Calculated properties

Ag1 Cl6 Co1 Cs2 (Fm-3m, no. 225)
functional: r²SCAN
magnetization M: 0.00 μB per atom

Ir1 Mn1 Rh1 (P4mm, no. 99)
functional: r²SCAN
volume: 13.7 Å^3/atom

B2 Ni3 P1 Ta3 (P-62m, no. 189)
functional: r²SCAN
mass per unit volume: 12.32 g/cm^3
decomposition energy (negative if stable): 58 meV/atom
crystal binding energy relative to isolated atoms: 6.62 eV per atom
density of states at the Fermi level: 0.45 per eV per atom

LiCu3Si (Cmcm)
functional: the RPA on formation and cohesion (on PBEsol's orbitals)
ΔEf^RPA: -0.15 eV per atom
cohesive energy in the random-phase approximation: 3.24 eV per atom

Ba1 N2 Zr1 (P4/nmm, no. 129)
functional: HSE06
calculated lowest direct bandgap: 2.07 eV
lab value: smallest direct gap 1.99 eV (298 K, diffuse reflectance)

NaMn2F5 (Cmcm)
functional: r²SCAN+U
mass per unit volume: 3.19 g/cm^3
decomposition energy (negative if stable): 34 meV/atom

Au1 Ga1 O4 Zn2 (R-3m, no. 166)
functional: r²SCAN
enthalpy of formation: -1.45 eV per atom

NiAlSi (I4/mmm)
functional: r²SCAN
magnetization M: 0.00 μB per atom